InGaAlAs3 in P3m1
functional: GGA-PBE
cell volume per atom: 26 Å³ per atom

SnSiO4 in P2_1/c, monoclinic, at 4 gigapascals
functional: rigid-ion Morse (force field)
cell volume per atom: 10 Å³ per atom

BiSbSe3 in Cc, monoclinic
functional: r2SCAN meta-GGA
remark: doubtful: it relaxed to a cell whose proportions differ from the given one's by over 8%
cell volume per atom: 31 Å³ per atom

rutile-type zirconium(IV) oxide in P4_2/mnm, tetragonal
functional: GGA-PBE
cell volume per atom: 13 Å³ per atom
experimental value: ZrO2 (P21/c): volume 11.70 Å³/atom (diffraction)

cobalt disilicide (CoSi2) in P-3m1, trigonal, at 4 gigapascals
functional: SevenNet-l3i5 (machine-learned potential)
cell volume per atom: 12 Å³ per atom
experimental value: CoSi2 (Fm-3m) at ambient pressure: volume 12.87 Å³/atom (diffraction)

W3NbC2N2 in Pmm2, orthorhombic
functional: r2SCAN meta-GGA
cell volume per atom: 11 Å³ per atom

strontium (Sr) in Fm-3m, cubic
functional: r2SCAN meta-GGA
cell volume per atom: 56 Å³ per atom
experimental value: volume 56.32 Å³/atom (diffraction)

TaBiSr2O6 in Pmm2, orthorhombic, at 4 gigapascals
functional: PET-OMat-S (machine-learned potential)
cell volume per atom: 16 Å³ per atom

Al3BN4 in P-43m
functional: GGA-PBE
cell volume per atom: 9 Å³ per atom

RbMnHfF7 in Cmcm
functional: PBE+U
cell volume per atom: 16 Å³ per atom

wurtzite SiGe in P63mc
functional: GGA-PBE
cell volume per atom: 22 Å³ per atom

CdSnTe2 in P4mm
functional: r2SCAN+rVV10
cell volume per atom: 33 Å³ per atom